Calculated properties

We ran our DFT code (r2SCAN) on Al/N co-doped 4H-SiC (N_Al = 10^19.5 cm⁻³, N_N = 10^19 cm⁻³, T_growth = 1800 °C, anion share = 0.7) and found that its log10 of the hole concentration in cm⁻³ is 18.39, its E_A − E_V is 0.160 eV, its decimal logarithm of the solubility in atoms per cubic centimetre is 20.26 and its μ − μ_sat is -0.390 eV.
We ran the study of doping limits (r2SCAN, against HSE06's band edges) on Ca₂Ge [#62] and found that its p-type doping limit above the VBM is -0.68 eV and its n-type doping limit below the conduction band minimum is -0.52 eV.
We ran DFT-r2SCAN on Ba2InSbTe5 [Cmc21] and found that its ion-clamped dielectric constant (r²SCAN) is 9.87.
When orthorhombic YF3 [Pnma] is calculated with an estimate of Ce³⁺'s light (PBEsol ΔSCF and a learned potential's force constants), the estimated Stokes shift of the Ce³⁺ emission is 0.93 eV and the estimated FWHM of each of the two Ce³⁺ emission bands at 300 K is 380 meV.
When CuBr:Li ([Li] = 10^16 cm⁻³, growth temperature 350 °C, anion share 0.7) is calculated with VASP (PBEsol with hybrid band edges), the log10 of the hole concentration in cm⁻³ is 16.05, the E_A − E_V is 0.238 eV, the decimal logarithm of the compensation charge density in cm⁻³ is 20.02 and the μ − μ_sat is -0.751 eV.
We ran DFT-HSE06 on Zr₅Sn₁₃O₃₆ [#2] and found that its calculated band gap is 4.19 eV.
When WS₂:Nb ([Nb] = 10^20.61 cm⁻³, growth temperature 1100 °C, anion share 0.85) is calculated with our DFT code (r2SCAN) (remark: in holes, at the solubility limit), the log10 doping limit (cm⁻³) is 20.87.
We ran DFT-r2SCAN on La3Ru7B2 [R-3m] and found that its crystal density is 9.71 g/cm3, its signed distance to the hull of all other phases (positive above) is 89 meV/atom, its cohesive energy of the solid is 5.93 eV per atom and its N(E_F) is 0.86 per eV per atom.